{"formula": "trigonal ZnSiN2", "sg": "P3m1", "xc": "GGA-PBEsol", "lattice constant a [Å]": 3.044, "lattice constant c [Å]": 5.210, "density [g/cm³]": 4.825, "mean distance to the nearest neighbour [Å]": 1.781, "shortest distance from Si to its first shell of neighbours [Å]": 1.654, "longest distance from Si to its first shell of neighbours [Å]": 1.654}
{"formula": "monoclinic Al4GaBN6", "sg": "Cm", "case": "pressure: 6 GPa", "xc": "GGA-PBE", "lattice constant a [Å]": 11.15, "lattice constant b [Å]": 3.034, "lattice constant c [Å]": 7.148, "density [g/cm³]": 3.867, "mean distance to the nearest neighbour [Å]": 1.781, "shortest distance from N to its first shell of neighbours [Å]": 1.569}
{"formula": "MnSb2F8", "sg": "P21/c", "xc": "PBE+U", "lattice constant a [Å]": 6.125, "lattice constant b [Å]": 5.577, "lattice constant c [Å]": 12.18, "β of the conventional cell [°]": 110.9}
{"formula": "NbTi2MoS8", "sg": "P-6m2", "xc": "PBE+D3(BJ)", "lattice constant a [Å]": 3.261, "lattice constant c [Å]": 23.51, "density [g/cm³]": 4.149, "mean distance to the nearest neighbour [Å]": 2.426, "shortest distance from Nb to its first shell of neighbours [Å]": 2.456, "longest distance from Nb to its first shell of neighbours [Å]": 2.456}
{"formula": "CdZnSe2", "sg": "P3m1", "xc": "GGA-PBEsol", "lattice constant a [Å]": 4.128, "lattice constant c [Å]": 6.838, "density [g/cm³]": 5.523, "mean distance to the nearest neighbour [Å]": 2.493, "shortest distance from Cd to another atom [Å]": 2.598}
{"formula": "orthorhombic SrGd2Tl2P4 (strontium gadolinium thallium phosphide)", "sg": "Pnnm", "xc": "PBE+U", "lattice constant a [Å]": 5.635, "lattice constant b [Å]": 21.25, "lattice constant c [Å]": 4.178}
{"formula": "cubic Hf-Co compound HfCo2", "sg": "Fd-3m", "xc": "LDA", "lattice constant a [Å]": 6.697, "density [g/cm³]": 13.11, "mean distance to the nearest neighbour [Å]": 2.504, "shortest distance from Hf to its first shell of neighbours [Å]": 2.776, "longest distance from Hf to its first shell of neighbours [Å]": 2.900, "expt.": "a = 6.918 Å (C15 Cu2Mg type)"}
{"formula": "monoclinic Hf5ZrN6 (hafnium zirconium nitride)", "sg": "P2/m", "xc": "GGA-PBEsol", "lattice constant a [Å]": 5.513, "lattice constant b [Å]": 3.181, "lattice constant c [Å]": 7.801, "density [g/cm³]": 12.96, "mean distance to the nearest neighbour [Å]": 2.236, "β of the conventional cell [°]": 90.01}
{"formula": "In4Ga3AlN8", "sg": "Pm", "case": "-1% biaxial strain in the (001) plane", "xc": "GGA-PBE", "lattice constant a [Å]": 7.927, "lattice constant b [Å]": 3.336, "lattice constant c [Å]": 8.165, "density [g/cm³]": 6.222, "mean distance to the nearest neighbour [Å]": 2.012, "shortest distance from Al to its first shell of neighbours [Å]": 1.896}
{"formula": "monoclinic Mn-Fe-Ni compound MnFe4Ni11", "sg": "Cm", "case": "+2.4% (010) biaxial strain", "xc": "GGA-PBE", "lattice constant a [Å]": 8.185, "lattice constant b [Å]": 3.440, "lattice constant c [Å]": 13.14, "density [g/cm³]": 8.367, "mean distance to the nearest neighbour [Å]": 2.488, "shortest distance from Mn to its first shell of neighbours [Å]": 2.509}
{"formula": "α-Si3N4", "sg": "P31c", "case": "+0.75% biaxial strain in the (0001) plane", "xc": "GGA-PBE", "lattice constant a [Å]": 7.868, "lattice constant c [Å]": 5.638, "density [g/cm³]": 3.083, "mean distance to the nearest neighbour [Å]": 1.744, "shortest distance from N to its first shell of neighbours [Å]": 1.737, "longest distance from N to its first shell of neighbours [Å]": 1.765, "expt.": "unstrained Si3N4 (α, P31c): a = 7.818, c = 5.591 Å (single crystal, X-ray diffraction), density = 3.18 g/cm³ (ceramic, sintered)"}
{"formula": "δ′-Ti2N", "case": "+1.5% (001) biaxial strain", "xc": "GGA-PBEsol", "lattice constant a [Å]": 4.170, "lattice constant c [Å]": 8.698, "density [g/cm³]": 4.821, "mean distance to the nearest neighbour [Å]": 2.020, "shortest distance from Ti to its first shell of neighbours [Å]": 2.020, "longest distance from Ti to its first shell of neighbours [Å]": 2.090, "expt.": "unstrained Ti2N (P42/mnm): density = 4.91 g/cm³ (X-ray density); unstrained Ti2N (δ', I41/amd): a = 4.14, c = 8.805 Å (298 K, nominal composition, outside single-phase range)"}
{"formula": "Sc3InN4", "sg": "R-3m", "xc": "GGA-PBEsol", "lattice constant a [Å]": 3.207, "lattice constant c [Å]": 31.10, "density [g/cm³]": 5.499, "mean distance to the nearest neighbour [Å]": 2.246}
{"formula": "orthorhombic Ca2Zn3O5 (calcium zinc oxide)", "sg": "Immm", "case": "pressure: 4 GPa", "xc": "GGA-PBE", "lattice constant a [Å]": 3.149, "lattice constant b [Å]": 4.182, "lattice constant c [Å]": 18.14, "density [g/cm³]": 4.953, "mean distance to the nearest neighbour [Å]": 2.079, "shortest distance from O to its first shell of neighbours [Å]": 1.915}
{"formula": "PdPtSn8", "sg": "C222", "case": "-1.5% uniaxial strain along [100]", "xc": "r²SCAN", "lattice constant a [Å]": 6.376, "lattice constant b [Å]": 11.69, "lattice constant c [Å]": 6.438, "density [g/cm³]": 8.657, "mean distance to the nearest neighbour [Å]": 2.789, "shortest distance from Pd to its first shell of neighbours [Å]": 2.786}
{"formula": "SnHfSi2O8", "sg": "Pm", "case": "Pm order with 22% unlike pairs", "xc": "r²SCAN", "lattice constant a [Å]": 4.440, "lattice constant b [Å]": 2.964, "lattice constant c [Å]": 9.095, "density [g/cm³]": 6.678, "mean distance to the nearest neighbour [Å]": 1.857}
{"formula": "Tm5Mn6Co13C6", "sg": "P6/mmm", "xc": "GGA-PBE", "lattice constant a [Å]": 5.011, "lattice constant c [Å]": 16.30}
{"formula": "trigonal Sr3NiV2O9 (strontium nickel vanadium oxide)", "sg": "P-3m1", "xc": "PBE+U", "lattice constant a [Å]": 5.524, "lattice constant c [Å]": 6.793}
{"formula": "monoclinic InScAl2O6 (indium scandium aluminum oxide)", "sg": "P2_1/c", "xc": "GGA-PBE", "lattice constant a [Å]": 8.511, "lattice constant b [Å]": 5.137, "lattice constant c [Å]": 5.158, "density [g/cm³]": 4.569, "mean distance to the nearest neighbour [Å]": 1.851, "β of the conventional cell [°]": 93.28}
{"formula": "Sn4C9Si3", "sg": "P3m1", "case": "at 2 GPa", "xc": "rVV10", "lattice constant a [Å]": 2.975, "lattice constant c [Å]": 27.11, "density [g/cm³]": 5.331, "mean distance to the nearest neighbour [Å]": 1.876, "shortest distance from C to its first shell of neighbours [Å]": 1.545, "longest distance from C to its first shell of neighbours [Å]": 2.213}
{"formula": "orthorhombic YAlO3 (yttrium aluminum oxide)", "sg": "Imma", "case": "uniaxial [001] strain of +0.75%", "xc": "GGA-PBEsol", "lattice constant a [Å]": 5.186, "lattice constant b [Å]": 7.387, "lattice constant c [Å]": 5.277, "density [g/cm³]": 5.385, "mean distance to the nearest neighbour [Å]": 1.959, "shortest distance from Y to its first shell of neighbours [Å]": 2.228, "expt.": "unstrained YAlO3 (Pnma): density = 5.37 g/cm³ (298 K, Ce-activated)"}
{"formula": "monoclinic Zr2TiNiSi4 (zirconium titanium nickel silicide)", "sg": "Pm", "xc": "GGA-PBE", "lattice constant a [Å]": 5.192, "lattice constant b [Å]": 3.756, "lattice constant c [Å]": 6.459, "density [g/cm³]": 5.329, "mean distance to the nearest neighbour [Å]": 2.506, "β of the conventional cell [°]": 96.89}
{"formula": "WMo2", "sg": "I4/mmm", "xc": "GGA-PBEsol", "lattice constant a [Å]": 3.138, "lattice constant c [Å]": 9.423, "density [g/cm³]": 13.45, "mean distance to the nearest neighbour [Å]": 2.718}
{"formula": "trigonal MoSeTe", "sg": "P3m1", "case": "+1.5% (0001) biaxial strain", "xc": "rev-vdW-DF2", "lattice constant a [Å]": 3.475, "lattice constant c [Å]": 26.95, "density [g/cm³]": 7.132, "mean distance to the nearest neighbour [Å]": 2.637, "shortest distance from Te to its first shell of neighbours [Å]": 2.725, "longest distance from Te to its first shell of neighbours [Å]": 2.737}
{"formula": "rhombohedral SiSn", "sg": "R3m", "xc": "GGA-PBE", "lattice constant a [Å]": 4.257, "lattice constant c [Å]": 74.37, "density [g/cm³]": 4.385, "mean distance to the nearest neighbour [Å]": 2.562, "shortest distance from Sn to another atom [Å]": 2.604}
{"formula": "PbSi5N8", "sg": "R-3m", "xc": "GGA-PBE", "lattice constant a [Å]": 5.701, "lattice constant c [Å]": 14.39, "density [g/cm³]": 5.654, "mean distance to the nearest neighbour [Å]": 1.873, "shortest distance from N to its first shell of neighbours [Å]": 1.792, "longest distance from N to its first shell of neighbours [Å]": 2.150}
{"formula": "Hf4CN3", "sg": "Cmmm", "case": "-1.5% uniaxial strain along [100]", "xc": "GGA-PBEsol", "lattice constant a [Å]": 6.297, "lattice constant b [Å]": 9.049, "lattice constant c [Å]": 3.217, "density [g/cm³]": 13.91, "mean distance to the nearest neighbour [Å]": 2.247, "shortest distance from Hf to its first shell of neighbours [Å]": 2.242}
{"formula": "PbSn4SeTe4", "sg": "I4/mmm", "xc": "GGA-PBEsol", "lattice constant a [Å]": 4.419, "lattice constant c [Å]": 31.28, "density [g/cm³]": 6.913, "mean distance to the nearest neighbour [Å]": 3.085, "shortest distance from Se to its first shell of neighbours [Å]": 2.985, "longest distance from Se to its first shell of neighbours [Å]": 3.125}
{"formula": "orthorhombic Fe-Pt-Ni compound FePt3Ni2", "sg": "Pmmm", "case": "+1% (001) biaxial strain", "xc": "GGA-PBE", "lattice constant a [Å]": 2.745, "lattice constant b [Å]": 3.714, "lattice constant c [Å]": 16.22, "density [g/cm³]": 15.23, "mean distance to the nearest neighbour [Å]": 2.661, "shortest distance from Ni to its first shell of neighbours [Å]": 2.658}
{"formula": "orthorhombic SnSi2O6", "sg": "C222", "case": "uniaxial [010] strain of +2%", "xc": "GGA-PBEsol", "lattice constant a [Å]": 5.208, "lattice constant b [Å]": 9.725, "lattice constant c [Å]": 5.802, "density [g/cm³]": 3.061, "mean distance to the nearest neighbour [Å]": 1.654, "shortest distance from O to its first shell of neighbours [Å]": 1.615}
{"formula": "alpha-Ga4GeO8", "sg": "C2/m", "case": "at 3 GPa", "xc": "GGA-PBE", "lattice constant a [Å]": 12.27, "lattice constant b [Å]": 3.039, "lattice constant c [Å]": 9.492, "density [g/cm³]": 5.505, "mean distance to the nearest neighbour [Å]": 1.867, "shortest distance from Ga to its first shell of neighbours [Å]": 1.836, "expt.": "Ga4GeO8 (C2/m): a = 12.169, b = 3.005, c = 9.414 Å (diffraction, on the paper's own axes)"}
{"formula": "rhombohedral CuSbC2O6", "sg": "R-3", "case": "pressure: 4.5 GPa", "xc": "GGA-PBEsol", "lattice constant a [Å]": 4.851, "lattice constant c [Å]": 15.54, "density [g/cm³]": 4.804, "mean distance to the nearest neighbour [Å]": 1.481, "shortest distance from Sb to its first shell of neighbours [Å]": 2.299, "longest distance from Sb to its first shell of neighbours [Å]": 2.299}